Computed values

Crystal & Symmetry & System & Functional & Remark & Result & expt. \\
\hline
Sr$_{2}$HfTiO$_{6}$ & No. 38 & - & LDA+U & doubtful & harmonic mean of the directional hole effective masses 1.272 m0 & - \\
AlSb & No. 166 & - & DFT (r2SCAN) & - & density of electronic states g(E) within roughly 0.2 eV on either side of the Fermi level 0.500 states/eV per atom; average electron speed at the Fermi level 14.10 10⁵ m/s & - \\
Al$_{4}$N$_{3}$P & No. 156 & - & DFT (LDA) & - & density of electronic states g(E) within roughly 0.2 eV on either side of the Fermi level 0.073 states/eV per atom & - \\
ZrGeSi$_{4}$N$_{8}$ & No. 6 & -3.6% biaxial strain parallel to (001) & DFT-PBE & - & V/N 11.5 Å^3/atom & - \\
NaLiNb$_{2}$O$_{6}$ & No. 146 & +1% biaxial strain parallel to (11$\bar{2}$0) & PET-OMat-S (machine-learned potential) & - & energy relative to the unstrained structure 1.180 meV per atom; mean in-plane stress σ$_{∥}$ (positive = tensile) 1.581 GPa & - \\
ScBa$_{2}$Cu$_{3}$O$_{7}$ & No. 47 & under 8 GPa pressure & MACE-MPA-0 (machine-learned potential) & - & V/N 12.4 Å^3/atom & - \\
La$_{2}$CoO$_{4}$ & No. 139 & +1.2% biaxial strain parallel to (001) & DFT-PBEsol & - & density of electronic states g(E) within roughly 0.2 eV on either side of the Fermi level 0.405 states/eV per atom; DOS spin polarization near E$_{F}$ -63.48 %; largest on-site spin moment 1.425 μB; energy relative to the unstrained structure 2.835 meV per atom; mean in-plane stress σ$_{∥}$ (positive = tensile) 2.937 GPa & unstrained La2CoO4 (Cmce): ordered moment = 2.9 μB (for Co) \\
K$_{4}$AgAuBi$_{2}$ & No. 12 & +1% biaxial strain parallel to (100) & PBE+D3(BJ) & doubtful & harmonic mean of the directional hole effective masses 1.316 m0 & - \\
HfZr$_{2}$TiO$_{8}$ & No. 111 & -1.5% biaxial strain parallel to (001) & DFT-PBE & doubtful & harmonic mean of the directional hole effective masses 2.622 m0 & - \\
In$_{2}$ZnSnO$_{4}$ & No. 164 & - & DFT (LDA) & - & V/N 15.2 Å^3/atom & - \\
IrPtO$_{4}$ & No. 164 & (0001) plane strained biaxially by +1.6%, remaining dimensions unchanged & PBE+D3(BJ) & - & density of electronic states g(E) within roughly 0.2 eV on either side of the Fermi level 0.466 states/eV per atom; mean in-plane stress σ$_{∥}$ (positive = tensile) 6.991 GPa & - \\
Mg$_{2}$TiMnO$_{6}$ & No. 123 & - & PET-OMat-S (machine-learned potential) & not the ground state; without LO-TO splitting & ω$_{max}$(Γ) 780 cm⁻¹ & - \\
HfTa$_{2}$O$_{6}$ & No. 139 & - & DFT (LDA) & - & calculated energy band gap 0.00 eV & - \\
PbO & No. 186 & - & rev-vdW-DF2 & - & mass density 8.576 g/cm³; mean NN distance 2.362 Å; unit-cell edge length a 4.203 Å; c-axis lattice parameter 5.650 Å; shortest interatomic distance involving Pb 2.362 Å & PbO (phase not stated): density = 9.3 g/cm³ \\
CrWN$_{2}$ & No. 25 & uniaxial strain ∥ [010]: +1% & DFT-PBEsol & - & V/N 9.1 Å^3/atom & - \\
Al$_{2}$NAs & No. 156 & same cell size and shape as Al$_{2}$NP & DFT-PBE & - & mean NN distance 2.025 Å; As-site bond length averaged over the 4 nearest neighbours 2.328 Å & - \\
SnWS$_{2}$Se$_{2}$ & - & sheet & DFT (r2SCAN) & doubtful & density of electronic states g(E) within roughly 0.2 eV on either side of the Fermi level 0.243 states/eV per atom & - \\
AlB$_{2}$PAs$_{2}$ & No. 156 & - & DFT-PBEsol & - & average electron effective mass 0.35 m0 & - \\
TiO$_{2}$ & No. 62 & applied [100]–[010] shear of +2.25% & DFT-PBE & - & average electron effective mass 2.03 m0 & unstrained TiO2 (anatase, I41/amd): electron mass = 1 m_e (approximate) \\
Ba$_{2}$ZrTe$_{4}$ & No. 139 & - & DFT-PBEsol & doubtful & density of electronic states g(E) within roughly 0.2 eV on either side of the Fermi level 0.122 states/eV per atom & - \\
In$_{3}$GaAs$_{4}$ & No. 160 & uniaxial strain ∥ [0001]: +1.2% & rev-vdW-DF2 & - & energy relative to the unstrained structure 0.996 meV per atom; stress along the uniaxial loading direction (positive for tension) 1.026 GPa & - \\
Sr$_{2}$AlTaO$_{6}$ & No. 123 & - & DFT (r2SCAN) & doubtful & harmonic mean of the directional hole effective masses 1.367 m0 & - \\
CsCl-type IrAl & - & under 3 GPa pressure & revTPSS & - & density of electronic states g(E) within roughly 0.2 eV on either side of the Fermi level 0.241 states/eV per atom; average electron speed at the Fermi level 4.897 10⁵ m/s & - \\
Sr$_{3}$As$_{4}$ & No. 43 & - & DFT (r2SCAN) & - & V/N 28.8 Å^3/atom & volume = 28.30 Å³/atom (diffraction) \\